Calculated properties

crystal	space group	case	functional	remark	result	measured
B1 calcium selenide	-	-	GGA-PBEsol	-	shear modulus (VRH average) 34.61 GPa; VRH-averaged elastic modulus E 84.98 GPa; C<sub>11</sub> 118.3 GPa; C<sub>12</sub> 18.84 GPa; C<sub>44</sub> 27.06 GPa	-
MgZnO2	P4/mmm	+0.8% biaxial strain in the (110) plane	GGA-PBEsol	-	a 3.005 Å; lattice parameter c 4.272 Å; ρ 5.240 g/cm³; ⟨d<sub>NN</sub>⟩ 2.109 Å; shortest Mg–X distance (X in the first shell) 2.109 Å; longest Mg bond length in the first coordination shell 2.140 Å	-
TiTaC<sub>2</sub>	P4/mmm, #123	-	LDA	doubtful: it includes the strain energy of another functional's geometry	heat of formation -0.91 eV/atom	-
rock-salt NaCl	Fm-3m	-	PBE+D3(BJ)	-	calculated smallest direct gap 5.097 eV	band gap 8.6 eV (298 K)
beta-sodium azide	-	-	r²SCAN	-	V/N 14.2 Å3/atom	-
sodium hexafluoroantimonate(V)	Fm-3m, #225	-	r²SCAN	doubtful	shortest Na–X distance (X in the first shell) 2.245 Å; longest Na bond length in the first coordination shell 2.245 Å	-
TiSiC<sub>2</sub>	P-4m2, #115	under biaxial strain of -1% in the (110) plane	GGA-PBE	-	electron effective mass 0.51 m_e	-
ordered Ga<sub>0.5</sub>Al<sub>0.5</sub>N	P3m1, #156	under biaxial strain of +2% in the (0001) plane	GW (G0W0@PBE)	-	calculated smallest direct gap 4.022 eV	-
TiSnC<sub>2</sub>	P-4m2, #115	-	GGA-PBEsol	-	C<sub>13</sub> 117.3 GPa; C<sub>33</sub> 199.4 GPa; C<sub>44</sub> 58.25 GPa; polycrystalline Poisson's ratio ν (Hill average) 0.341; longitudinal acoustic velocity (polycrystalline average) 6.332 km/s; S-wave velocity of the polycrystalline material 3.111 km/s	-
6H-silicon carbide	P6<sub>3</sub>mc, #186	input structure: variant 1 in space group P63mc	PET-OMAD-S (machine-learned potential)	-	heat of formation -0.27 eV/atom	formation enthalpy -63.5 kJ/mol (6H)
B2 TiRu	Pm-3m, #221	+3% biaxial strain parallel to (110), zero out-of-plane strain	GGA-PBEsol	-	minimum optical phonon frequency ω<sub>min</sub> at the Γ point (imaginary modes negative) 191.2 cm-1; λ<sub>ep</sub> 0.146; electronic mean free path at T = 300 K 30.06 nm	-
wurtzite GaN	P63mc	at 9 GPa	GGA-PBEsol	-	V/N 10.9 Å3/atom	GaN (P63mc) at ambient pressure: volume 11.52 Å³/atom (diffraction)